tetragonal BeGaAlSe<sub>4</sub> (space group I-4, no. 82), ε<sub>biax</sub> = +1.6% in the (001) plane, all other strains zero by B3LYP+SOC → calculated E<sub>g</sub>^dir 2.597 eV, strain energy per atom 3.931 meV per atom, mean in-plane stress (negative in compression) 1.603 GPa
tetragonal AgHg<sub>2</sub>GaS<sub>4</sub> (space group I-42m, no. 121) by PBEsol → atomic volume 23.1 Å³ per atom
tetragonal Ag<sub>9</sub>Pt (space group P4/mmm, no. 123) by r²SCAN → ΔE<sub>f</sub> -0.01 eV per atom
cubic TaV<sub>2</sub>Ru (space group F-43m, no. 216) by optB88-vdW → calculated band gap E<sub>g</sub> 0.00 eV
orthorhombic manganese(II) telluride (space group Cmc2<sub>1</sub>, no. 36) by B3PW91 → maximum local spin moment 4.361 μB; vs lab value: MnTe (P63/mmc): ordered moment = 4.35 μB (single crystal, for Mn, single-crystal neutron diffraction at 90 K)
Mg2Si (space group Fm-3m), +2.4% uniaxial strain along [001], other dimensions held by r²SCANh → calculated E<sub>g</sub>^dir 2.728 eV, strain energy per atom 4.743 meV per atom, uniaxial stress σ (positive in tension) 3.018 GPa; vs lab value: unstrained Mg2Si (Fm-3m): smallest direct gap = 2.17 eV
monoclinic HgTl<sub>2</sub>PbBr<sub>4</sub> (space group C2/m, no. 12), ε<sub>biax</sub> = -2.25% in the (010) plane, all other strains zero by PET-OMat-S (machine-learned potential) → strain energy per atom 3.217 meV per atom, mean in-plane stress (negative in compression) -0.674 GPa
tetragonal SrMgPtGe<sub>2</sub> (space group I-4m2, no. 119), +0.75% biaxial strain parallel to (001) by HSE06 → calculated band gap E<sub>g</sub> 0.00 eV